First-principles data

Al4 Ge1 Ru6 Si1 (space group No. 12), -1% uniaxial strain along [100] by DFT (r2SCAN) → lattice parameter along the a axis 8.324 Å, lattice parameter b 5.957 Å, unit-cell edge length c 6.642 Å, theoretical density 8.655 g/cm3, average nearest-neighbor distance 2.536 Å, shortest center-to-vertex distance in the Si coordination polyhedron 2.515 Å
SbF₃ (antimony trifluoride) (space group No. 173), at 4 GPa by r2SCAN+D3(BJ) → volume per atom 14 Å^3/atom [experimental value: SbF3 (Ama2) at ambient pressure: volume 16.76 Å³/atom (diffraction)]
Sc2PtAl4Sn2 (space group I4/mmm) by TPSS → theoretical VBM–CBM gap 0.0 eV
As2 Hf1 Pb2 Zr3 (space group No. 156) by DFT-PBEsol (remark: without LO-TO splitting) → ω_max(Γ) 270 cm-1